SrAgCu2Sb2 (space group P-3m1); r2SCAN meta-GGA; lattice constant a: 4.412 Å; lattice constant c: 7.884 Å; density: 7.072 g/cm³; mean distance to the nearest neighbour: 2.786 Å; shortest distance between two atoms: 2.658 Å
ordered AlP0.5As0.5 (space group C2/m); r2SCAN meta-GGA; lattice constant a: 13.20 Å; lattice constant b: 3.679 Å; lattice constant c: 6.377 Å
orthorhombic copper zinc silicon sulfide, substitutional Cd impurity at the Zn site, 1 in every 4 substituted; HSE06 hybrid DFT; lattice constant a: 7.424 Å; lattice constant b: 6.490 Å; lattice constant c: 6.182 Å; mean distance from the doped site to its 4 nearest neighbours: 2.527 Å; change in volume per atom: 1.593 %
CrCoGe (space group P63/mmc); GGA-PBEsol; lattice constant a: 4.046 Å; lattice constant c: 5.003 Å; vs measured: a = 4.092, c = 5.145 Å (300 K, diffraction)
half-Heusler ZrNiGe (space group F-43m), Sb substituting for Ge, 1 in 8; r2SCAN meta-GGA; lattice constant a: 5.889 Å; mean distance from the doped site to its 4 nearest neighbours: 2.582 Å; change in volume per atom: 1.692 %
FrLiMgTe2 (space group I-4m2), Cs substituting for Fr, 1 in 5; HSE06 hybrid DFT; lattice constant a: 4.663 Å; lattice constant c: 15.95 Å; mean distance from the doped site to its 8 nearest neighbours: 4.077 Å; change in volume per atom: -0.428 %
In4Al3P4As3 (space group Cm); r2SCAN meta-GGA; lattice constant a: 7.109 Å; lattice constant b: 4.105 Å; lattice constant c: 23.61 Å
CsRbCd2P2 (space group P-3m1), substitutional Ge impurity at the P site, 1 in every 8 substituted; r2SCAN meta-GGA; lattice constant a: 4.432 Å; lattice constant c: 11.26 Å; mean distance from the doped site to its 3 nearest neighbours: 2.598 Å; change in volume per atom: 1.635 %
Ta2Ti3C5 (space group R-3m), substitutional N impurity at the C site (next to 6 Ti), 1 in every 20 substituted; r2SCAN meta-GGA; lattice constant a: 3.103 Å; lattice constant c: 37.87 Å; mean distance from the doped site to its 6 nearest neighbours: 2.176 Å; change in volume per atom: -0.347 %
Nb5Te (space group C2/m), substitutional Se impurity at the Te site, 1 in every 4 substituted; r2SCAN meta-GGA; lattice constant a: 4.569 Å; lattice constant b: 13.75 Å; lattice constant c: 3.488 Å; mean distance from the doped site to its 14 nearest neighbours: 3.054 Å; change in volume per atom: -1.252 %
ordered Mg0.25Zn0.75Te (space group Amm2); r2SCAN meta-GGA; lattice constant a: 4.377 Å; lattice constant b: 8.780 Å; lattice constant c: 12.43 Å
Cs2In2As2O (space group C2/m); r2SCAN meta-GGA; lattice constant a: 13.23 Å; lattice constant b: 4.365 Å; lattice constant c: 8.539 Å; density: 5.190 g/cm³; mean distance to the nearest neighbour: 2.597 Å; β of the conventional cell: 120.9 °
Co3Pd2Ni3 (space group P3m1); GGA-PBEsol; lattice constant a: 2.566 Å; lattice constant c: 16.36 Å
Rh5Co7 (space group P3m1); r2SCAN meta-GGA; lattice constant a: 2.618 Å; lattice constant c: 24.86 Å
HgIn4P4S (space group R3m); r2SCAN meta-GGA; lattice constant a: 4.177 Å; lattice constant c: 51.27 Å
Ca3TlN (space group Pm-3m), Pb substituting for Ca, 1 in 24; r2SCAN meta-GGA; lattice constant a: 4.914 Å; mean distance from the doped site to its 2 nearest neighbours: 2.669 Å; change in volume per atom: -0.161 %